First-principles data

1. zinc lutetium aluminum selenide ZnLuAlSe4 [I-4]: AM05 m_h* (harmonic average over directions) 1.406 m₀
2. zirconium molybdenum silicide Zr2MoSi2 [P4/mbm]: PBEsol formation energy from the elements -0.87 eV/atom
3. V3Pt5 [Cmmm]: PBEsol mean atomic volume 14.1 Å³ per atom
4. intermetallic Pd3Co4Ni [Pm]: PBEsol net magnetization 1.12 μB/atom
5. C8H12O4 [P-1], at 4 GPa: PET-OMat-S+D3(BJ) (machine-learned potential) minimum optical phonon frequency ω_min at the Γ point (imaginary modes negative) 113.3 cm-1
6. intermetallic Rh7Ag [Fm-3m]: BLYP electronic DOS in a window of about ±0.2 eV centered on the Fermi energy 1.761 states/eV per atom
7. intermetallic CoAg6Al [P4/mmm], +2.25% isotropic strain within the (001) plane: PBEsol+SOC electronic DOS in a window of about ±0.4 eV centered on the Fermi energy 0.613 states/eV per atom, max. atomic spin moment m_s 1.663 Bohr magnetons, largest magnitude of the atomic orbital moment μ_L 0.163 Bohr magnetons
8. perovskite KZnF3 [Pm-3m], -1.2% biaxial strain in the (110) plane: PBEsol (remark: without LO-TO splitting) highest phonon wavenumber at q = 0 (without LO–TO splitting) 456 cm-1; vs measured: unstrained KZnF3 (Pm-3m): highest zone-centre phonon = 408.1 cm⁻¹ (single crystal, infrared reflectivity at room temperature)
9. cesium rubidium silver arsenide CsRb2Ag3As2 [R-3m], -3% isotropic strain within the (0001) plane: PBEsol computed lowest direct bandgap 0.943 eV
10. GeGa4STe6 [P-3m1]: r²SCAN+rVV10 ρ 6.086 g/cm^3, avg. NN distance r_NN 2.742 Å, unit-cell edge length a 3.981 Å, c lattice constant 22.84 Å, ⟨d_NN⟩ (Ga site, 6-fold coordination) 2.803 Å
11. strontium titanium bismuth oxide Sr2TiBiO6 [R-3]: AM05 (remark: doubtful: it includes the strain energy of another functional's geometry) formation energy from the elements -2.50 eV/atom
12. La2MnO4 [I4/mmm]: PBEsol net magnetization 0.51 μB/atom
13. Rh5Co7 [P3m1]: TM (remark: doubtful: it includes the strain energy of another functional's geometry) formation energy from the elements 0.07 eV/atom
14. Hf2ZrNi4Si4 [Immm], +1% uniaxial strain along [001]: r2SCAN unit-cell edge length a 3.822 Å, lattice parameter b 6.345 Å, c lattice constant 12.71 Å, ρ 8.568 g/cm^3, avg. NN distance r_NN 2.456 Å, min. Ni–1NN distance 2.343 Å
15. krypton [Fm-3m]: r²SCAN+D3(BJ)-ATM+SOC mean atomic volume 46.6 Å³ per atom
16. barium sodium arsenide BaNa6As [R-3m], fixed BaNa6Sb cell: WC electronic DOS in a window of about ±0.2 eV centered on the Fermi energy 0.446 states/eV per atom
17. GGG [Ia-3d]: PBEsol+U max. atomic spin moment m_s 6.850 Bohr magnetons
18. tungsten telluride WTe3 [Cmcm]: r²SCAN+rVV10 distance from W to its farthest first-shell neighbor 2.868 Å
19. Mn2IrCo2PdGa2 [P-4m2], -1.2% isotropic strain within the (001) plane: PBEsol electronic DOS in a window of about ±0.2 eV centered on the Fermi energy 0.387 states/eV per atom, spin polarization P close to the Fermi level 58.10 %, max. atomic spin moment m_s 3.206 Bohr magnetons, strain energy per atom 2.162 meV atom⁻¹, mean in-plane stress σ_∥ (positive = tensile) -2.043 GPa
20. Cd3BeS2Te2 [Pmm2]: r2SCAN formation energy from the elements -0.61 eV/atom
21. zirconium nitride Zr4N5 [C2/m]: optB88-vdW electronic DOS in a window of about ±0.2 eV centered on the Fermi energy 0.215 states/eV per atom
22. Pb5SnS5Se [P3m1]: HSE06 computed bandgap 0.50 eV
23. V8Ga4BC3 [R3m], +1.6% isotropic strain within the (0001) plane: r2SCAN ε_zz (z normal to the (0001) plane) -1.080 %
24. calcium aluminum niobium oxide Ca2AlNbO6 [Fm-3m]: PBEsol minimum optical phonon frequency ω_min at the Γ point (imaginary modes negative) -194.1 cm-1, average high-frequency dielectric constant 4.672, orientationally averaged refractive index in the long-wavelength limit 2.161, birefringence (n_e − n_o) 0.000
25. thallium tin selenide Tl4SnSe8 [R3m], [0001] axis strained uniaxially by -0.75%: r2SCAN mean atomic volume 29.3 Å³ per atom
26. MgPb3S2SeTe [I4mm], uniaxial [110] strain of +1.6%, laterally clamped: PBEsol computed lowest direct bandgap 0.487 eV
27. magnesium beryllium zinc sulfide MgBe2Zn2S5 [R3m], -1% isotropic strain within the (10-10) plane: HSE06 computed bandgap 3.87 eV
28. MgCd2Hg2Te5 [R3m]: optB88-vdW (remark: doubtful: it includes the strain energy of another functional's geometry) formation energy from the elements -0.39 eV/atom
29. intermetallic PtCu6Al7 [P2/m]: MS-B86bl formation energy from the elements -0.35 eV/atom
30. strontium tungsten titanium oxide Sr2WTiO6 [C2/m]: LDA electronic DOS in a window of about ±0.2 eV centered on the Fermi energy 0.270 states/eV per atom
31. dimercury difluoride [I4/mmm], at 0.5 GPa: GW (G0W0@r²SCAN) computed lowest direct bandgap 4.209 eV
32. infinite-layer SrCuO2: OFR2 electronic DOS in a window of about ±0.2 eV centered on the Fermi energy 0.176 states/eV per atom, avg. Fermi velocity v_F 6.843 10⁵ m/s